Volume: calculated and measured

### YbFeGe (C2/m)
| source | value | notes |
|---|---|---|
| PBEsol | 17.15 Å³/atom | calculated |
| r²SCAN | 19.48 Å³/atom | calculated |
| lab | 18.36 Å³/atom | diffraction |

### Ba6BiB3S12 (P21/c)
| source | value | notes |
|---|---|---|
| PBE | 26.35 Å³/atom | calculated |
| HSE06 | 26.06 Å³/atom | calculated |
| LDA | 23.68 Å³/atom | calculated |
| lab | 25.68 Å³/atom | 293 K, diffraction |

### LiCrP2O7 (P21)
| source | value | notes |
|---|---|---|
| r2SCAN+U | 11.45 Å³/atom | calculated |
| PBE+U | 12.01 Å³/atom | calculated |
| lab | 11.33 Å³/atom | 295 K, diffraction |
| lab | 11.38 Å³/atom | 296 K, diffraction |

### NaErO2 (R-3m)
| source | value | notes |
|---|---|---|
| PBEsol | 13.45 Å³/atom | calculated |
| r²SCAN | 13.36 Å³/atom | calculated |
| OFR2 | 13.29 Å³/atom | calculated |
| lab | 13.72 Å³/atom | diffraction |

### Ag3Ni2O4 (P63/mmc)
| source | value | notes |
|---|---|---|
| r²SCAN | 11.6 Å³/atom | calculated |
| r2SCAN+U | 11.72 Å³/atom | calculated |
| lab | 11.72 Å³/atom | diffraction |

### C8H10BrNO (P-1)
| source | value | notes |
|---|---|---|
| rVV10 | 9.631 Å³/atom | calculated |
| r2SCAN+rVV10 | 9.44 Å³/atom | calculated |
| r2SCAN+D3(BJ)-ATM | 9.606 Å³/atom | calculated |
| lab | 10.09 Å³/atom | 295 K, diffraction |

### Ca3PI3 (I4132)
| source | value | notes |
|---|---|---|
| r2SCAN+rVV10 | 32.92 Å³/atom | calculated |
| r²SCAN | 33.88 Å³/atom | calculated |
| lab | 33.35 Å³/atom | diffraction |

### itsiite (Ba2CaSi4B2O14)
| source | value | notes |
|---|---|---|
| r²SCAN | 13.41 Å³/atom | calculated |
| PBE0 | 13.43 Å³/atom | calculated |
| lab | 13.43 Å³/atom | diffraction |

### C26H16N6 (P-1)
| source | value | notes |
|---|---|---|
| r2SCAN+rVV10 | 10.47 Å³/atom | calculated |
| lab | 11.52 Å³/atom | 299 K, diffraction |

### CaB6 (Pm-3m)
| source | value | notes |
|---|---|---|
| PBE0 | 10.1 Å³/atom | calculated |
| PBEsol | 10.06 Å³/atom | calculated |
| HSE06 | 10.1 Å³/atom | calculated |
| lab | 10.17 Å³/atom | diffraction |
| lab | 10.21 Å³/atom | diffraction |

### In7Te10 (R32)
| source | value | notes |
|---|---|---|
| MACE-MPA-0 (machine-learned potential) | 39.53 Å³/atom | calculated |
| SevenNet-l3i5 (machine-learned potential) | 39.73 Å³/atom | calculated |
| PBE | 39.21 Å³/atom | calculated |
| lab | 35.52 Å³/atom | diffraction |

### cubic perovskite AgZnF3
| source | value | notes |
|---|---|---|
| HSE06 | 13.07 Å³/atom | calculated |
| PBE | 13.47 Å³/atom | calculated |
| LDA | 11.84 Å³/atom | calculated |
| lab | 11.77 Å³/atom | diffraction |